Simulation summary

## tetragonal S1 Se1 Zn2 (P-4m2)
MS2 results
calculated band gap: 2.01 eV

## monoclinic InTe (indium telluride) (C2/m)
PBE+D3(BJ) results
Hill shear modulus: 16.84 GPa
E_VRH: 42.62 GPa
ν_VRH: 0.265

## trigonal In2Ga3AlN6 (indium gallium aluminum nitride) (P3m1)
GFN1-xTB (tight binding) results
lowest optical phonon frequency at Γ (imaginary shown as negative): 42.18 cm⁻¹

## Ge3Si3N8 (Cc), at 5 GPa
r²SCAN results
lattice parameter a: 7.927 Å
lattice constant b: 13.70 Å
length of lattice vector c: 5.733 Å
crystallographic density Dx: 4.418 g cm⁻³
average nearest-neighbour interatomic distance: 1.739 Å
minimum distance from Si to its nearest neighbors: 1.703 Å

## orthorhombic VTi3Si4 (vanadium titanium silicide) (Pmmm)
GGA-PBEsol results
density of states within about 0.2 eV of the Fermi energy: 0.650 states/eV per atom

## trigonal In5AlN6 (indium aluminum nitride) (P3m1)
PET-OMat-S (machine-learned potential) results
volume per atom: 15.2 Å³ per atom

## rhombohedral Ba1 Cl2 Cu1 F2 (R-3m)
GGA-PBEsol results
volume per atom: 22.7 Å³ per atom

## tetragonal ZrO2 (zirconium oxide) (P42/nmc)
PET-OMAD-S (machine-learned potential) results
volume per atom: 11.1 Å³ per atom
experiment: volume 11.13 Å³/atom (diffraction)

## orthorhombic ZrNiSi4 (zirconium nickel silicide) (Amm2), P = 4 GPa
GGA-PBE results
density of states within about 0.2 eV of the Fermi energy: 0.515 states/eV per atom

## trigonal Au1 Ge2 Sb1 Te5 (P3m1), (0001)-plane biaxial strain: +2%, cell clamped out of plane
DFT-LDA results
density of states within about 0.2 eV of the Fermi energy: 0.652 states/eV per atom

## monoclinic Bi1 Br1 Sb1 (Cm), keeping the BiSbCl lattice
DFT-LDA results
remark: doubtful: the gap is so narrow that the bands may be crossed or inverted
calculated lowest direct band-gap energy E_dir: 0.374 eV

## rhombohedral C4 Ge1 Si4 Sn1 (R3m), (0001)-plane biaxial strain: +1.6%, cell clamped out of plane
GGA-PBE results
average nearest-neighbour interatomic distance: 1.981 Å
minimum distance from Si to its nearest neighbors: 1.857 Å
longest Si–X distance (X = first-shell neighbor): 2.023 Å

## monoclinic O5 Sb2 (P21/c), (100)-plane biaxial strain: +1.6%, cell clamped out of plane
HSE results
calculated band gap: 1.67 eV
experiment: O5 Sb2 (phase not stated): band gap 3.0 eV (anodic passive film on the metal)

## hexagonal intermetallic CoAg (P-6m2)
GGA-PBEsol results
density of states within about 0.2 eV of the Fermi energy: 1.175 states/eV per atom
mean carrier speed at the Fermi energy: 3.026 10⁵ m/s
near-EF spin polarization: -74.45 %
largest on-site spin moment: 1.806 μB

## NaCl-type BaS, uniaxially strained by -2% along [001]
GGA-PBE results
remark: without LO-TO splitting
highest phonon wavenumber at q = 0 (without LO–TO splitting): 165 cm⁻¹
experiment: unstrained BaS (Fm-3m): highest zone-centre phonon 150 cm⁻¹ (infrared reflection TO mode)

## Cd2MnO4 (Fmmm)
GGA-PBEsol results
volume per atom: 11.2 Å³ per atom

## rhombohedral C1 Pb1 Se1 Sn1 (R3m), P = 2 GPa
GLLB-SC results
remark: doubtful
direction-averaged hole mass mh (harmonic mean): 0.543 m0

## InAlO3 (indium aluminum oxide), 2D form, keeping the GaAlO3 lattice
GGA-PBEsol results
calculated lowest direct band-gap energy E_dir: 1.557 eV

## wolframite-type ScNbO4 (P2/c)
DFT-LDA results
calculated lowest direct band-gap energy E_dir: 3.548 eV
experiment: optical gap 4.8 eV (from a fit with excitons, not a Tauc plot, at room temperature, by diffuse reflectance, on a powder)

## rock salt LaN
GGA-PBEsol results
volume per atom: 18.1 Å³ per atom
experiment: volume 18.62 Å³/atom (diffraction)

## orthorhombic intermetallic Fe2PtNi (Cmmm), uniaxial [001] strain of -3%, laterally clamped
GGA-PBEsol results
density of states within about 0.2 eV of the Fermi energy: 0.621 states/eV per atom
mean carrier speed at the Fermi energy: 4.390 10⁵ m/s
near-EF spin polarization: -43.32 %
largest on-site spin moment: 2.753 μB

## monoclinic Ge1 N4 Pb2 Zr1 (Cm), (100)-plane biaxial strain: -3%, cell clamped out of plane
GGA-PBEsol results
electron effective mass m*: 0.44 m0

## hexagonal intermetallic CaCu5 (P6/mmm)
GGA-PBEsol results
volume per atom: 14.6 Å³ per atom

## orthorhombic C1 N4 Ti4 V1 (Immm), +0.8% (001) biaxial strain
r²SCAN results
density of states within about 0.2 eV of the Fermi energy: 0.474 states/eV per atom
E_strain: 2.232 meV atom⁻¹
mean biaxial stress (tension positive): 4.870 GPa

## cubic Cr3Si (chromium silicide) (Fm-3m)
r²SCAN results
remark: doubtful
formation energy: -0.12 eV per atom
experiment: Cr3Si (Pm-3n): formation enthalpy -30 kcal/mol (298 K)

## tetragonal KLaHf2O6 (potassium lanthanum hafnium oxide) (I-42m), uniaxial [001] strain of +3%, laterally clamped
GGA-PBEsol results
E_strain: 12.26 meV atom⁻¹
uniaxial stress (tension positive): 9.194 GPa

## orthorhombic LaAlZrO5 (lanthanum aluminum zirconium oxide) (Amm2), P = 6 GPa
MS2 results
remark: doubtful
direction-averaged hole mass mh (harmonic mean): 4.562 m0

## rhombohedral intermetallic WNb2Mo3Co7 (R3m)
PW91 results
density of states within about 0.4 eV of the Fermi energy: 1.161 states/eV per atom
near-EF spin polarization: -7.51 %
largest on-site spin moment: 1.085 μB

## orthorhombic Ag2 As1 Bi1 K4 (Amm2)
DFT-LDA results
electron effective mass m*: 0.22 m0

## CoNi3Si8 (Cmmm), +2% uniaxial strain along [001]
GFN1-xTB (tight binding) results
volume per atom: 14.6 Å³ per atom

## WMoO6 (tungsten molybdenum oxide), 2D form
HSE results
remark: doubtful
E_vac − E_CBM: 7.93 eV

## cubic BaPbO3 (Pm-3m)
SevenNet-0 (machine-learned potential) results
incompressibility: 98 GPa